First-principles data

Formula, Space group, System, Theory, Remark, Result, experiment
TaTi, Pm-3m, "SL with (m, n) = (1, 1)", DFT-r2SCAN, -, D_calc 10.91 g/cc; average nearest-neighbour interatomic distance 2.828 Å; lattice constant a 3.266 Å; average bond length from Ta to its 8 closest atoms 2.828 Å; average bond length from Ti to its 8 closest atoms 2.828 Å, -
NiPtZn6, P4/nmm, "SL with (m, n) = (2, 2)", vdW-DF3-opt2, -, atomic volume 13 Å³ per atom, -
Sc3GeS2, Immm, -, DFT-HSE06, -, density of states N(E) averaged over approximately EF ± 0.4 eV 0.252 states/eV per atom, -
GaTeSiAs, -, sheet, PBEsol+D3(BJ), doubtful, conduction band minimum below the vacuum level 4.1 eV, -
CeAuGe, P63mc, -, DFT-PBEsol, -, largest local magnetic moment (spin contribution) 0.782 Bohr magnetons, "ordered moment 1.05 μB (for Ce, 1.5 K, neutron powder diffraction)"
D022 niobium trialuminide, -, -, SCAN, -, density of states N(E) averaged over approximately EF ± 0.4 eV 0.156 states/eV per atom, -
Ag2SnAsP, P2/m, 1 + 1 superlattice, DFT-PBEsol, -, ΔHf 0.1 eV per atom, -
HgAsP, I212121, -, DFT-r2SCAN, -, D_calc 6.982 g/cc; average nearest-neighbour interatomic distance 2.427 Å; lattice constant a 4.672 Å; cell parameter along the b axis 7.629 Å; c-axis length 8.179 Å; average bond length from Hg to its 4 closest atoms 2.702 Å, -
Ru2SiGe, P-3m1, "SL with (m, n) = (3, 3)", DFT-PBEsol, -, atomic volume 13 Å³ per atom, -
Sr6SnSiO2, P4/mmm, "SL with (m, n) = (1, 1)", DFT-PBEsol, -, bulk modulus 51 GPa, -
FeNiGe2, P6/mmm, 2 + 2 superlattice, DFT-PBEsol, -, atomic volume 14 Å³ per atom, -
Sc6SiGeS4, Pmmm, 1 + 1 superlattice, HSE12+SOC, -, density of states N(E) averaged over approximately EF ± 0.4 eV 0.226 states/eV per atom, -
Hf4Os2Al3In3, P-6m2, "SL with (m, n) = (1, 1)", PET-OMAD-S (machine-learned potential), -, atomic volume 18 Å³ per atom, -
Hf4S2Se5Te, P3m1, -, r2SCAN-L, doubtful: it includes the strain energy of another functional's geometry, ΔHf -1.5 eV per atom, -
Ta2VFe, P4/mmm, -, RPA@PBEsol, doubtful: it includes the strain energy of another functional's geometry, ΔHf -0.1 eV per atom, -
MoWFe2Pt4, P4/mmm, 1 + 1 superlattice, DFT-PBEsol, -, magnetic moment per atom 0.8 μB/atom, -
Hf4Zr3Ti3Rh2, R-3m, "SL with (m, n) = (2, 2)", DFT-PBEsol, -, density of states N(E) averaged over approximately EF ± 0.4 eV 1.145 states/eV per atom, -
Zr2CuRh, Cmmm, "SL with (m, n) = (1, 1)", DFT (LDA), doubtful: it includes the strain energy of another functional's geometry, ΔHf -0.4 eV per atom, -
Hf3Nb3Si2, R32, "SL with (m, n) = (1, 1)", rSCAN, -, density of states N(E) averaged over approximately EF ± 0.4 eV 1.081 states/eV per atom, -
1T-chromium ditelluride, -, -, SCAN+rVV10, -, ΔHf -0.3 eV per atom, -
Y3PSbAs, P4/mmm, "SL with (m, n) = (1, 1)", DFT-r2SCAN, -, ΔHf -1.7 eV per atom, -
RuPt4Au, Amm2, -, DFT-PBEsol, -, atomic volume 15 Å³ per atom, -
ZnGa2Se2S2, P-42m, "SL with (m, n) = (2, 2)", PET-OMAD-S (machine-learned potential), -, G_Hill 29.05 GPa; Hill Young's modulus EH 72.95 GPa; C11 75.67 GPa; C12 44.74 GPa; C13 34.19 GPa; C33 71.60 GPa, -
LaYMnRh2, Pmmm, 1 + 1 superlattice, DFT-PBEsol, -, magnetic moment per atom 0.7 μB/atom, -
A15 Nb3Sb, -, -, DFT-r2SCAN, -, density of states N(E) averaged over approximately EF ± 0.4 eV 0.673 states/eV per atom, -
BaCaCuZn4Ge3, P-4m2, "SL with (m, n) = (2, 2)", DFT-HSE06, -, ΔHf -0.3 eV per atom, -
GeSSe, C2/m, -, r2SCAN+D3(BJ), -, CBM effective mass 0.56 m_0, -
Cu3Ni3Sn2, P-6m2, "SL with (m, n) = (1, 1)", SCAN+rVV10, -, atomic volume 13 Å³ per atom, -
Ca2MoSeO8, I-4, "SL with (m, n) = (1, 1)", DFT-r2SCAN, -, D_calc 4.162 g/cc; average nearest-neighbour interatomic distance 1.836 Å; lattice constant a 5.157 Å; c-axis length 11.49 Å; average bond length from Mo to its 4 closest atoms 1.779 Å; average bond length from Se to its 4 closest atoms 1.660 Å, -
FePtCo2Mn8, Pm, -, MACE-MPA-0 (machine-learned potential), -, ΔHf 0.0 eV per atom, -
Ca3MgC, Pm-3m, -, DFT-r2SCAN, -, D_calc 1.886 g/cc; average nearest-neighbour interatomic distance 2.797 Å; lattice constant a 5.165 Å; average bond length from C to its 6 closest atoms 2.583 Å, -
Y2Pt2NiPdIn2, P3m1, "SL with (m, n) = (1, 1)", DFT-PBEsol, -, atomic volume 19 Å³ per atom, -